Computed values

With r2SCAN, we obtain for SrGeSe3 (space group R32) a volume of 27.9 Å³/atom.
Calculations on L12 AuCu3 (space group Pm-3m) with LDA yield a volume of 12.3 Å³/atom. As measured, it has a volume of 13.08 Å³/atom (diffraction).
With PBEsol, we obtain for GeSc2Te4 (space group I-4m2) a volume of 28.0 Å³/atom.
With PBE, we obtain for barium ruthenium lead oxide (Ba2RuPbO6) (space group P4/mmm) a magnetic moment of 0.28 μB/atom.
Calculations on the Sc-Ni-Sn compound Sc2Ni2Sn (space group P4/mbm) ([001] axis strained uniaxially by +1.5%) with PBE yield a mean transverse strain of -0.502 %.
With PBE+U, we obtain for hafnium zinc oxide (HfZnO3) (space group R32) ([0001] axis strained uniaxially by +0.75%) a hole mass (harmonic mean over directions) of 2.019 m_e.
Calculations on cesium hexafluorogermanate (Cs2GeF6) (space group Fm-3m) with PBE yield a Poisson's ratio (Hill average) of 0.326, a longitudinal speed of sound in a polycrystal of 2.434 km/s, a transverse speed of sound in a polycrystal of 1.237 km/s and an elastic Debye temperature of 148.5 K.
Calculations on lithium vanadium osmium oxide (Li2VOsO6) (space group R3) with PBE yield a density of 5.945 g/cm³, a mean distance to the nearest neighbour of 1.914 Å, a lattice constant a of 5.055 Å, a lattice constant c of 13.29 Å and a mean distance from the V site to its 6 nearest neighbours of 1.900 Å.
With r2SCAN, we obtain for cadmium mercury zinc selenide (CdHg3Zn2Se6) (space group P3m1) (remark: doubtful: the gap is so narrow that the bands may be crossed or inverted) a calculated smallest direct gap of 0.083 eV.
Calculations on barium titanium vanadium sulfide (Ba2TiVS6) (space group P-3m1) (+2.25% (0001) biaxial strain, out-of-plane dimension fixed) with optB88-vdW (remark: doubtful) yield a density of states within about 0.2 eV of the Fermi level of 0.299 states/eV per atom.
Calculations on the Pt-Fe compound Pt3Fe (space group P4/mmm) with LDA (VWN) yield a magnetic moment of 0.00 μB/atom. In experiments on Fe0.25Pt0.75 (alloy, Fm-3m), the saturation moment per atom is 0.94 μB (4.2 K, magnetization).
With r2SCAN, we obtain for ZrTaTi2Si4 (space group Pmmm) a formation energy of -0.43 eV/atom.